Within hybrid DFT (HSE06), B1 NaI is found to have an isotropic shear modulus of 8.92 GPa, an isotropic Young's modulus of 22.5 GPa, an isotropic Poisson's ratio of 0.261, an elastic constant C11 of 31.0 GPa, an elastic constant C12 of 8.0 GPa and an elastic constant C13 of 8.0 GPa. In experiments on NaI (Fm-3m), the shear modulus is 8.4 GPa, the Young's modulus is 22 GPa, the Poisson's ratio is 0.27 (polycrystal, 298 K), the C11 is 30.35 GPa (NaCl type, single crystal, 298 K) and the C12 is 9.15 GPa (NaCl type, single crystal, 298 K).
Within B3LYP, Pd(IO₃)₂ (Pbca) is found to have a volume of 17.9 Å³ per atom. Experimentally, Pd(IO3)2 (Pbca) has a volume of 14.76 Å³/atom (293 K, diffraction).
Within BLYP, BaFeF₄ (Cmc2₁) is found to have a static permittivity of 13.7.
Within hybrid DFT (HSE06), Cs₂ZnGe₃Te₈ (P2₁2₁2₁) (structure relaxed with r2SCAN+rVV10) is found to have a calculated band gap of 1.17 eV. When it is measured, the band gap is 1.07 eV (orthorhombic).
Ca₅(PO₄)₃F (P6₃/m) was studied in PBE0, where its energy of formation equals -3.13 eV per atom. When it is measured, the formation enthalpy is -13548 kJ/mol for Ca10(PO4)6F2, or -3.3432 eV/atom (apatite, 298.15 K).
Within DFT (LDA), Ag₂GeS₃ (Cmc2₁) is found to have a volume of 20.8 Å³ per atom. Experimentally, Ag2GeS3 (Cmc21) has a volume of 22.06 Å³/atom (diffraction).
Within r2SCAN0, BaMgF₄ (Cmc2₁) is found to have a volume of 14.3 Å³ per atom. As measured, it has a volume of 14.43 Å³/atom (10 K, diffraction).
post-perovskite CaIrO₃ was studied in DFT-PBEsol, where its isotropic shear modulus equals 75.4 GPa, its isotropic Young's modulus equals 198 GPa, its isotropic Poisson's ratio equals 0.312, its elastic constant C11 equals 396 GPa, its elastic constant C12 equals 103 GPa and its elastic constant C13 equals 79.4 GPa.
cubic Laves phase HoPt₂ was studied in revPBE+D3, where its energy of formation equals -1.06 eV per atom.
Within r2SCAN0, alpha-Zn₃P₂ (P4₂/nmc) is found to have a Debye temperature of 380 K. Experimentally, it has a Debye temperature of 320 K (tetragonal).
Ca(OH)₂ (P-3m1) was studied in B3LYP, where its highest phonon at Γ with LO-TO splitting equals 3840 cm⁻¹.
B2 TiCo (Pm-3m) was studied in revTPSS, where its volume equals 12.9 Å³ per atom.
Within HSE06+D3, monoclinic Ga₂S₃ (Cc) is found to have a lattice constant a of 11.003 Å, a lattice constant b of 6.342 Å, a lattice constant c of 6.980 Å and a cell angle β of 121.15 degrees. When it is measured, a = 11.117 Å (monoclinic ordered metal-deficient zinc blende, Cc setting, powder XRD, on the paper's own axes).
Within HSE06+D3, Na2WO4 (Fd-3m) (remark: of the electrons alone, at long wavelengths) is found to have a refractive index of 1.64 and a birefringence of 0.000. Experimentally, it has a refractive index of 1.679 (powder, at 589 nm, grain immersion).
xenotime YPO₄ (I4₁/amd) was studied in PBE0, where its energy of formation equals -3.20 eV per atom.
Within DFT (r2SCAN), rock-salt UO is found to have an energy of formation of -2.56 eV per atom.
Within PBE0, lorándite TlAsS₂ is found to have a calculated least direct gap of 3.18 eV. Experimentally, TlAsS2 (P21/c) has a band gap of 2.25 eV (lorandite, single crystal, polarized optical spectroscopy).
pyrite-type PtSb₂ (Pa-3) was studied in DFT (LDA), where its lattice constant a equals 6.421 Å. Measurements on it find a = 6.43 Å (300 K).
Within hybrid DFT (HSE06), CsSmCdSe₃ (Cmcm) is found to have a volume of 33.3 Å³ per atom. Experiment gives CsSmCdSe3 (Cmcm) a volume of 31.66 Å³/atom (153 K, diffraction).
Within r2SCAN+D3, tetragonal Na₃SbS₄ is found to have a lattice constant a of 7.046 Å and a lattice constant c of 7.233 Å. As measured, it has a = 7.16, c = 7.291 Å (tetragonal, powder, structural analysis from earlier work).
Within r2SCAN+D3, Magnéli phase V₅O₉ (P-1) is found to have a net moment of 0.50 μB per atom.
UN (Fm-3m) was studied in BEEF-vdW, where its spin moment of U equals 1.45 μB. Experiment gives UN (Fm-3m) an ordered moment of 0.75 μB (NaCl type, for U, 0 K, neutron diffraction).
red bronze KMo₃O₉ was studied in hybrid DFT (HSE06), where its volume equals 14.3 Å³ per atom. Measurements on it find a volume of 13.59 Å³/atom (diffraction).
Within r2SCAN+D3, EuIrGe3 (I4mm) is found to have a bulk modulus of 107 GPa. Experiment gives EuIrGe3 (I4mm) a bulk modulus of 101.4 GPa (powder, synchrotron XRD in neon).
Within optB88-vdW, antifluorite Mg₂Pb is found to have an isotropic shear modulus of 24.8 GPa, an isotropic Young's modulus of 60.5 GPa, an isotropic Poisson's ratio of 0.220, an elastic constant C11 of 63.2 GPa, an elastic constant C12 of 22.5 GPa and an elastic constant C13 of 22.5 GPa. In experiments on it, the shear modulus is 28.4 GPa (Voigt average from measured stiffnesses), the Young's modulus is 68.2 GPa, the Poisson's ratio is 0.21, the C11 is 71.7 GPa and the C12 is 22.1 GPa.
mixed-valence perovskite CsAuI₃ was studied in DFT-PBE, where its lattice constant a equals 8.461 Å and its lattice constant c equals 12.514 Å. Experimentally, it has a = 8.285, c = 12.085 Å (tetragonal distorted perovskite, single crystal, 298 K, single-crystal X-ray diffraction).
cubic ThO₂ was studied in vdW-DF3-opt2, where its energy of formation equals -4.12 eV per atom. When ThO2 (Fm-3m) is measured, the formation enthalpy is -292.6 kcal/mol (298 K).
Ba₂B₆O₉(OH)₄ (P2₁) was studied in DFT-PBEsol, where its energy of formation equals -2.35 eV per atom.
α-As₂Te₃ was studied in revPBE+D3, where its volume equals 26.4 Å³ per atom. Experimentally, it has a volume of 28.25 Å³/atom (diffraction).
α-AgGaO₂ (R-3m) was studied in revPBE, where its bulk modulus equals 126 GPa. In the lab, it shows a bulk modulus of 172 GPa (delafossite, powder, high-pressure X-ray diffraction).
Within BLYP, wurtzite GaN (P63mc) is found to have a lattice constant a of 3.251 Å and a lattice constant c of 5.303 Å. When GaN (P63mc) is measured, a = 3.18, c = 5.16 Å.
La₂ZrS₅ (Pnma) was studied in PBE0, where its calculated least direct gap equals 2.54 eV.